[r²SCAN+rVV10] Ac2MgIr [Fm-3m]: V/N = 28.3 A^3/atom
[DD-RSH-CAM with spin-orbit coupling] SrLuMgGa2S6F [P312]: offset of the lowest direct gap above the band gap calculated with DD-RSH-CAM = 0.41 eV
[r2SCAN] W5Si3 [I4/mcm], single copper impurity atom: solution energy of Cu = -0.08 eV, solution energy of Cu at the solubility limit = -0.08 eV, V(cell with one Cu solute) − V(pristine cell) = 0.4 Å3, solution enthalpy difference (at saturation minus from the element) = 0.00 eV
[r2SCAN] Rb3MgRh3Sn3O14 [P1]: V/N = 16.4 A^3/atom
[r2SCAN] Ti9SbS16 [P-3m1]: density ρ = 3.47 g/cm^3, energy above the lowest-energy combination of other phases = 41 meV per atom, cohesive energy per atom = 4.99 eV/atom, total DOS at the Fermi energy = 0.55 per eV per atom
[a fit to the RPA's screening (on r²SCAN's bands)] Ba3AlHO4 [Pnma]: screening wave vector = 1.33 Å⁻¹
[r2SCAN] Al3BN4 [I-42m]: bulk modulus = 241 GPa
[r2SCAN] BaTa2Se4 [Pbcm], (100)-oriented surface (remark: perhaps lowered by a distortion): surface formation energy = 0.56 J m-2
[r²SCAN+rVV10] CrICl [Pmmn]: V/N = 29.1 A^3/atom
[r2SCAN] BiAuTe [P2_13], (110)-oriented surface: surface formation energy = 0.40 J m-2
[r2SCAN] Ta5Re2Pd [P4/mmm]: V/N = 16.6 A^3/atom
[r2SCAN] Ba2Ca13Pt6In3 [C2/m]: V/N = 29.1 A^3/atom
[r2SCAN] Rh2ZnTe [I4/mmm]: density ρ = 8.61 g/cm^3, cohesive energy per atom = 4.00 eV/atom, total DOS at the Fermi energy = 0.805 per eV per atom
[G0W0 from r²SCAN] Rb2CaHfO4 [Pbcm]: calculated fundamental band gap from G₀W₀ = 6.48 eV
[r2SCAN] Rb2CuI3 [Pnma]: bulk modulus = 14 GPa
[r2SCAN] Fe2Pt [C2/m]: total magnetic moment per atom = 2.18 μB per atom
[r2SCAN] CoBeP [Pnma]: heat of formation = -0.41 eV/atom
[PBEsol] Zr5Pb3O [P6_3/mcm], (10-12)-oriented surface: work function = 3.94 eV
[the study of a defect (r²SCAN, against HSE06's band edges)] AlTiAsO6 [P4_2nm], interstitial F (F_{i}): formation energy of the defect with the Fermi level at mid-gap, under growth conditions that favour it = 4.33 eV, formation energy of interstitial F at mid-gap, referenced to elemental F = 1.47 eV
[r²SCAN+rVV10] tolovkite (IrSbS) [P2_13]: V/N = 18.5 A^3/atom [lab value: IrSbS (Pca21): volume 18.23 Å³/atom (diffraction)]
[r2SCAN] Ca2Pd3Ag14 [R-3m], (10-11)-oriented surface: work function = 3.89 eV
[r²SCAN+rVV10] Pd3PtAs8 [R-3]: bulk modulus = 135 GPa
[r2SCAN] ZrGa2Ge [Cmcm]: heat of formation = -0.42 eV/atom
[r2SCAN] CeBN2 [P-1], neutral N vacancy: net moment change per monovacancy (ΔM_vac) = 0.67 Bohr magnetons
[r2SCAN] NaIrSi [P4/nmm]: bulk modulus = 64 GPa
[r²SCAN+rVV10] MoZn [Amm2]: heat of formation = 0.06 eV/atom
[r2SCAN] weberite-type Y3TaO7 [C222_1]: heat of formation = -3.72 eV/atom
[r2SCAN] MnAuB [Cmcm], (170)-oriented surface: surface formation energy = 1.41 J m-2
[HSE06] Pb16HgZr15O48 [R3]: V/N = 14.4 A^3/atom
[HSE06+D3] BeHfTe3 [Cmc2_1]: heat of formation = -0.65 eV/atom
[evGW0 from r²SCAN] Ba2Sr4Al3Sb3O18 [P-3m1]: Eg^dir (evGW₀) = 4.91 eV
[r2SCAN] CaAlGeN3 [Cc], (010)-oriented surface: E_vac − E_CBM (semilocal DFT) = 1.07 eV, ionization energy (IE) calculated with a semilocal XC functional = 4.20 eV